Calculated properties

| Formula | Space group | System | Theory | Volume [Å³/atom] | observed |
|---|---|---|---|---|---|
| tetragonal ordered Hf0.75Zr0.25Fe | I4/mmm | I4/mmm ordered phase, 50% dissimilar pairs | r²SCAN | 15.3 | - |
| 2H-niobium diselenide | P6_3/mmc | uniaxially strained by +3% along [1-100] | optB88-vdW | 23.4 | unstrained NbSe2 (P63/mmc): volume = 21.44 Å³/atom (diffraction) |
| LuPo | Fm-3m | - | HSE06 | 30.3 | volume = 29.20 Å³/atom (diffraction) |
| tetragonal Cu4 Sn2 Sr1 | I4/mcm | biaxial ε_∥ = -1.2%, (001) plane | r²SCAN | 18.2 | - |
| monoclinic Se4 W1 Zn1 | P2/c | - | PET-OMAD-S (machine-learned potential) | 21.8 | - |
| Ti2W10Al3Cu | Fmm2 | +1.5% biaxial strain in the (001) plane | PBEsol | 15.4 | - |
| hexagonal Al1 Co1 Fe1 | P6_3/mmc | - | MACE-MPA-0 (machine-learned potential) | 12.1 | - |
| monoclinic Al3 In1 N3 Sb1 | Cm | - | HSE06 | 16.1 | - |
| tetragonal Ag4 Mg2 Sr1 | I4/mmm | uniaxially strained by +3% along [110] | PBEsol | 20.9 | - |
| HfWSe4 | P2/m | - | r2SCAN+rVV10 | 22.5 | - |
| monoclinic Au1 O6 Sb3 | P2/m | - | MACE-MPA-0 (machine-learned potential) | 15.6 | - |
| cubic Ni7 Ta1 | Fm-3m | uniaxially strained by +1.5% along [110] | SevenNet-0 (machine-learned potential) | 11.7 | - |
| monoclinic perfluoropentacene | P2_1/c | biaxial ε_∥ = -1%, (010) plane | rVV10 | 10.7 | unstrained C22F14 (P21/c): volume = 11.07 Å³/atom (173 K, diffraction) |
| hexagonal Al1 Ta1 Zr1 | P6_3/mmc | - | PET-OMAD-S (machine-learned potential) | 18.2 | - |
| BaPb3 | R-3m | +0.8% biaxial strain in the (0001) plane | PET-OMat-S (machine-learned potential) | 35.2 | - |
| Ni3Ga | I4/mmm | - | CHGNet 0.3.0 (machine-learned potential) | 11.4 | - |
| cubic perovskite barium titanate | - | - | HISS | 12.4 | volume = 12.86 Å³/atom (diffraction) |
| WMoSi3C5 | R3m | - | r²SCAN | 11.4 | - |
| HfS2 | Pca21 | - | HSE06 | 19.5 | - |
| tetragonal La1 Li6 Sc1 | P4/mmm | - | WC | 22.4 | - |
| rock-salt yttrium monoselenide | Fm-3m | - | LAK | 24.8 | volume = 23.76 Å³/atom (diffraction) |
| MgAg2SnTe3Se | Amm2 | Cm order with 42% unlike pairs | PET-OMat-S (machine-learned potential) | 32.8 | - |
| trigonal C1 Si1 Ti1 V1 | P-3m1 | uniaxially strained by -1.6% along [0001] | PET-OMAD-S (machine-learned potential) | 11.7 | - |
| orthorhombic Ca1 Hf3 O9 Pb2 | Cmmm | - | PBEsol | 13.7 | - |
| CoCu3Al6 | P3m1 | -0.5% uniaxial strain along [1-100] | EAM (force field) | 15.8 | - |
| monoclinic In5 Ir2 | C2/c | - | r²SCAN | 20.7 | - |
| tetragonal Mo4 Nb3 W1 | P4/mmm | - | rMS-RPBEl | 16.4 | - |
| cubic Cu3 Nb1 | Fm-3m | - | PBEsol | 13.0 | - |
| monoclinic Fe1 O6 Ru1 Sr2 | C2/m | uniaxially strained by -1% along [100] | PET-OMat-S (machine-learned potential) | 12.3 | - |
| cubic scandium dodecaboride | - | at a pressure of 3 GPa | MACE-MPA-0 (machine-learned potential) | 7.7 | ScB12 (Fm-3m) at ambient pressure: volume = 7.80 Å³/atom (diffraction) |
| orthorhombic Cd2 Cu4 Hf1 S8 Sn1 | Amm2 | uniaxially strained by +1.6% along [100] | r²SCAN | 21.2 | - |
| tetragonal Cr1 Rh5 | P4/mmm | uniaxially strained by +2.4% along [100] | PET-OMat-S (machine-learned potential) | 13.8 | - |